With HSE06, we obtain for the (11-20) surface of YZnAsO [R-3m] (7.8 Å film) a theoretical direct band gap of 1.887 eV. When bulk YZnAsO (P4/nmm) is measured, the band gap is 1.9 eV (optical).

With HISS, we obtain for a monoclinic La1 O4 Sr1(010) slab [Cm, #8] (film thickness 8.1 Å) (remark: doubtful) a theoretical direct band gap of 0.245 eV.

Calculations on an orthorhombic Hg1 In4 Se3(010) slab [Pmn21, #31] (film thickness 8.0 Å) with r²SCAN yield a theoretical direct band gap of 0.575 eV.

Calculations on a trigonal As1 Ba1 H1 Mg1(11-20) slab [P3m1, #156] (film thickness 4.5 Å) with HISS yield a theoretical direct band gap of 2.534 eV.

Calculations on a MgGeO3 ilmenite(10-11) slab (film thickness 16.4 Å) with TASK yield a theoretical direct band gap of 4.527 eV. As measured, bulk MgGeO3 (Pbca) has an optical gap of 5.68 eV (polycrystal, 295 K, diffuse reflectance).

With HSE06, we obtain for a tetragonal Ag2 I4 Te1(100) slab [I4/m, #87] (film thickness 12.0 Å) a theoretical direct band gap of 1.887 eV.

Calculations on a (001) film of ZrS2 (about 13 Å thick, with O for the outermost S) with HISS+SOC yield a theoretical direct band gap of 1.731 eV.

With WC, we obtain for a monoclinic Bi2 O2 Sr2 Te3(010) slab [C2/m, #12] (film thickness 4.2 Å) a theoretical direct band gap of 1.654 eV.

With HSE06@PBE, we obtain for rhombohedral Ag1 Bi1 P2 Se6 [R-3, #148] a theoretical direct band gap of 2.019 eV. When it is measured, the smallest direct gap is 1.67 eV (at 20 K, by thermoreflectance, on a thin flake).

Calculations on a cubic Cs2 F6 Ti1(110) slab [Fm-3m, #225] (film thickness 6.4 Å) with HISS+SOC yield a theoretical direct band gap of 8.398 eV.

With LDA, we obtain for a sheet of ZrGeSeTe3 [Cmc21] (1 layer) a theoretical direct band gap of 0.952 eV.

With HISS, we obtain for an orthorhombic Ba1 O2 Zn1(100) slab [Pna21, #33] (film thickness 6.3 Å) a theoretical direct band gap of 3.787 eV.

With GGA-PBEsol, we obtain for an alpha-Li2O(110) slab (film thickness 8.1 Å) a theoretical direct band gap of 3.468 eV.

Calculations on rhombohedral Ba4 Ge1 Si1 [R-3m, #166] with r²SCAN+D3(BJ)-ATM yield a theoretical direct band gap of 0.159 eV.

With HSE06, we obtain for a monoclinic Bi1 S6 Sc3(010) slab [P21/m, #11] (film thickness 7.5 Å) a theoretical direct band gap of 2.554 eV.

With HISS, we obtain for a cubic Au1 Ba2 Sb1(110) slab [Fm-3m, #225] (film thickness 8.6 Å) a theoretical direct band gap of 0.877 eV.

With GGA-PBEsol, we obtain for a monoclinic Mg1 O4 Sn1 Zn2(010) slab [Cm, #8] (film thickness 6.7 Å) a theoretical direct band gap of 2.217 eV.

With r²SCAN, we obtain for the (11-20) surface of CsYSnCl6 [P312] (14.3 Å film) a theoretical direct band gap of 4.005 eV.

With GGA-PBEsol, we obtain for the (010) surface of CaYCuTe3 [P21/m] (8.4 Å film) a theoretical direct band gap of 1.234 eV.

With HSE06, we obtain for FrKI2 [R-3m] a theoretical direct band gap of 4.555 eV and a mh* (harmonic average over directions) of 1.210 m0.

Calculations on the (11-20) surface of Ga2Al2P3As [P3m1] (7.8 Å film) with HSE06 yield a theoretical direct band gap of 2.535 eV.

With sX-LDA, we obtain for orthorhombic Ga1 In1 P1 Sb1 [Pmm2, #25] a theoretical direct band gap of 0.173 eV.

With HSE06, we obtain for a rhombohedral Mg2 S3 Te2 Zn3(11-20) slab [R3m, #160] (film thickness 6.1 Å) a theoretical direct band gap of 3.144 eV.

Calculations on a slab cut parallel to the (110) plane of O3 Sr1 Tc1 (thickness t ≈ 10 Å (ordered-cell indices), S substitution at the outermost O sites) with GGA-PBEsol yield a theoretical direct band gap of 0.565 eV.